Simulation summary

Within DFT-PBE, a (110)-oriented B32 LiAl surface (t_film = 9.0 Å) is found to have a nearest-neighbor distance averaged over all atoms of 2.721 angstrom, a slab thickness between the outermost nuclei of 7.133 angstrom and a shortest interatomic distance d_min of 2.676 angstrom.
Within DFT-r2SCAN, Al substituting for In in ThNiIn (space group P31m) (1 in 9) is found to have a substitution energy of -0.21 eV.
Within PW91, the (100) facet of hafnium tin oxide HfSnO₄ (space group Cmmm, no. 65) (t_film = 13.6 Å) is found to have a calculated minimum direct band gap of 1.484 eV.
A neutral Sn vacancy in A15 Zr3Sn (space group Pm-3n) (32-atom cell) was studied in DFT-r2SCAN, where its average outward relaxation of the first-neighbor shell around the defect equals 0.009 angstrom and its greatest distance moved by any host atom equals 0.020 angstrom.
The (11-20) surface of ZrTiN2 (space group R-3m) (7.8 Å film) was studied in DFT-PBEsol, where its WF equals 2.82 eV.
Within revPBE, Sn2Sc2Te5 (space group Cm) is found to have a calculated electronic band gap of 0.66 eV.
Within DFT-PBEsol, the tin oxide SnO₂ (space group P3₂21, no. 154) is found to have a volume per atom of 16.5 Å^3/atom. Experiment gives SnO2 (P42/mnm) a volume of 11.91 Å³/atom (diffraction).
Within DFT-PBE, a (001)-oriented rock-salt HfC surface (t_film = 11.6 Å) is found to have a D(E) averaged from about 0.2 eV below to about 0.2 eV above E_F of 0.146 states/eV per atom.
Within DFT-r2SCAN, a neutral oxygen vacancy defect (Vac_O) in titanium oxide TiO₂ (space group P6₂22, no. 180) (27-atom simulation cell, O-rich chemical potentials) (remark: doubtful: it includes the strain energy of another functional's geometry) is found to have a formation enthalpy of 6.10 eV.
Within SevenNet-l3i5 (machine-learned potential), a tantalum dopant on a molybdenum site (Ta_Mo) in intermetallic W₃Mo₂ (space group I4/mmm, no. 139) (1-in-10 replacement) is found to have a substitution energy of -0.34 eV.
Pb₄SnSeTe₄ (space group R3m, no. 160) was studied in DFT-PBE, where its unit cell dimension a equals 4.566 angstrom, its length of lattice vector c equals 55.96 angstrom, its density equals 7.577 g/cm3, its nearest-neighbor distance averaged over all atoms equals 3.201 angstrom and its shortest interatomic distance d_min equals 3.096 angstrom.
Within DFT (LDA), neutral antisite mercury on the cadmium sublattice (Hg_Cd) in CdHgSeTe (space group P3m1, no. 156) (calculated in a cell of 36 atoms) is found to have an average outward relaxation of the first-neighbor shell around the defect of 0.013 angstrom and a greatest distance moved by any host atom of 0.022 angstrom.
A 2D form of TaMoS₂Se₂ (space group Pm, no. 6) (2L) was studied in PBE+D3(BJ), where its energy of cleavage equals 0.64 J m⁻².
Within DFT-PBEsol, intermetallic NbW₄ (space group I4/mmm, no. 139) is found to have a C33 of 501.3 GPa, a C44 of 128.3 GPa, a VRH Poisson's ratio of 0.296, a polycrystalline P-wave velocity of 5.298 km s⁻¹, a polycrystalline transverse sound velocity of 2.852 km s⁻¹ and a Debye temperature from elastic wave velocities of 376.3 K.
Within DFT-PBEsol, gamma-TiCu is found to have a D(E) averaged from about 0.2 eV below to about 0.2 eV above E_F of 0.603 states/eV per atom and a Fermi-surface average of v_F of 3.908 10⁵ m/s.
MgPd₃N₃F₃ (space group Pm, no. 6) was studied in DFT-PBE, where its volume per atom equals 13.7 Å^3/atom.
A 2D form of Bi₂BrI₃Cl₂ was studied in DFT-PBEsol, where its formation enthalpy equals -0.81 eV/atom.
The (001) surface of rock-salt TlBr (space group Fm-3m) (10.2 Å film) was studied in r2SCAN+SOC, where its electron affinity χ equals 3.11 eV.
SrSbBi (space group P4/nmm, no. 129) was studied in RPBE, where its D(E) averaged from about 0.4 eV below to about 0.4 eV above E_F equals 0.394 states/eV per atom.
AgBiAsI (space group R3m, no. 160) was studied in PBE+D3(BJ) (remark: doubtful: the gap is so narrow that the bands may be crossed or inverted), where its calculated minimum direct band gap equals 0.733 eV.
a (100)-oriented Ti₂GeSi₃ surface (space group C2, no. 5) (t_film = 8.4 Å) was studied in BLYP, where its WF equals 3.65 eV.
The (100) surface of orthorhombic NiGe (space group Pnma) (10.8 Å film) was studied in DFT (LDA), where its surface energy equals 2.27 J m⁻².
Within r2SCAN+rVV10, the (010) surface of Ti2SiGe (space group C2/m) (9.1 Å film) (remark: doubtful: it includes the strain energy of another functional's geometry) is found to have a surface energy of 1.86 J m⁻².
Within DFT-PBEsol, NbWSi4 (space group C2/m) (under -3% of biaxial strain in the (001) plane ({101} on the underlying tetragonal axes)) is found to have a D(E) averaged from about 0.4 eV below to about 0.4 eV above E_F of 0.254 states/eV per atom.